First-principles data

Within SevenNet-l3i5 (machine-learned potential), fluorite HfH2 (Fm-3m) is found to have a volume of 9 Å3/atom. As measured, HfH2 (I4/mmm) has a volume of 8.77 Å³/atom (diffraction). Ca<sub>2</sub>SSe (P-6m2) was studied in PET-MAD-S 1.6 (machine-learned potential) (remark: without LO-TO splitting), where its ω<sub>max</sub>(Γ) equals 230 cm-1. InGaPAs (Pmm2) was studied in PBEsol, where its heat of formation equals -0.3 eV per atom. Within PBEsol, ZrVNiSi<sub>2</sub> (I-4m2) is found to have a magnetization M of 0.1 μB per atom. NaI (Fm-3m) (-1.5% uniaxial strain along [111]) was studied in MACE-MPA-0 (machine-learned potential), where its strain energy equals 0.426 meV per atom and its stress along the uniaxial loading direction (positive for tension) equals -0.256 GPa. Within HSE06, a two-dimensional crystal of Fe<sub>2</sub>AsI (remark: doubtful: this k-mesh is coarse for a metal) is found to have a vacuum work function of 5.3 eV. AgLiSb<sub>2</sub>F<sub>12</sub> (R-3m) was studied in PBEsol, where its density equals 3.518 g cm⁻³, its average distance from each atom to its closest neighbor equals 1.947 angstrom, its a-axis lattice constant equals 5.686 angstrom, its cell length c equals 29.65 angstrom and its mean bond length between the Ag site and its 6 nearest neighbours equals 2.362 angstrom. Within MS2, LaYRu<sub>4</sub>As<sub>4</sub> (C2/m) is found to have a D(E) averaged from about 0.2 eV below to about 0.2 eV above E<sub>F</sub> of 0.388 states/eV per atom. Within PET-OMAD-S+D3(BJ) (machine-learned potential), SbSBr (antimony sulfide bromide) (Pnma) ((001)-plane biaxial strain: +1.5%) is found to have a strain energy of 1.780 meV per atom and a half-trace of the in-plane stress tensor (compression negative) of 0.771 GPa. Within PET-OMat-S (machine-learned potential), CuInSiO<sub>4</sub> (I2<sub>1</sub>2<sub>1</sub>2<sub>1</sub>) (pressurized to 3 GPa) (remark: doubtful: it relaxed to a cell whose proportions differ from the given one's by over 8%) is found to have a volume of 12 Å3/atom. Within WC, Cu<sub>2</sub>Ta<sub>2</sub>P<sub>3</sub>Cl<sub>3</sub> (Amm2) is found to have a theoretical band-gap energy of 0.0 eV. Cu<sub>2</sub>ZnPbO<sub>4</sub> (P-3m1) was studied in PBEsol (remark: doubtful), where its D(E) averaged from about 0.2 eV below to about 0.2 eV above E<sub>F</sub> equals 0.654 states/eV per atom. Pb8Se7Te (C2/m) (+2% biaxial strain in the (100) plane) was studied in MACE-MPA-0 (machine-learned potential), where its strain energy equals 4.451 meV per atom and its half-trace of the in-plane stress tensor (compression negative) equals 1.145 GPa. Within PBE, KAgGeF6 (F-43m) (remark: doubtful) is found to have a direction-averaged hole mass m<sub>h</sub> (harmonic mean) of 2.752 m0. Sr<sub>3</sub>SnTi<sub>2</sub>O<sub>9</sub> (P4/mmm) was studied in PBE (remark: doubtful), where its direction-averaged hole mass m<sub>h</sub> (harmonic mean) equals 1.126 m0. SrVBi2 (I4/mmm) (-0.5% biaxial strain in the (001) plane) was studied in SevenNet-0 (machine-learned potential), where its volume equals 30 Å3/atom.